Computed values

monoclinic Pb2CdO2I2 [#12] | r²SCAN+rVV10 | calculated least direct gap with spin-orbit coupling: 2.45 eV
monoclinic BaWO4 [#14] | DFT-r2SCAN | calculated least direct gap with spin-orbit coupling: 4.14 eV
orthorhombic Sn2(BF4)F3 [#62] | r²SCAN+rVV10 | calculated least direct gap with spin-orbit coupling: 4.67 eV
BiSbSe3 [Pnma] | r²SCAN+rVV10 | calculated least direct gap with spin-orbit coupling: 0.72 eV
hexagonal ordered W0.5Mo0.5S2 [#187] | r²SCAN+rVV10 | calculated least direct gap with spin-orbit coupling: 1.37 eV [observed: W0.5Mo0.5S2 (alloy, P63/mmc): smallest direct gap 1.85 eV (photoluminescence)]
trigonal BiCuP2Se6 [#163] | r²SCAN+rVV10 | calculated least direct gap with spin-orbit coupling: 0.71 eV [observed: band gap 1.2 eV (powder, 295 K, diffuse reflectance)]
RhPoBr [C2/m] | r²SCAN+rVV10 | calculated least direct gap with spin-orbit coupling: 0.74 eV
tetragonal Ag2CdSiTe4 [#121] | r²SCAN+rVV10 | calculated least direct gap with spin-orbit coupling: 0.47 eV
CaSnP4O12 [C2/c] | DFT-r2SCAN | calculated least direct gap with spin-orbit coupling: 4.52 eV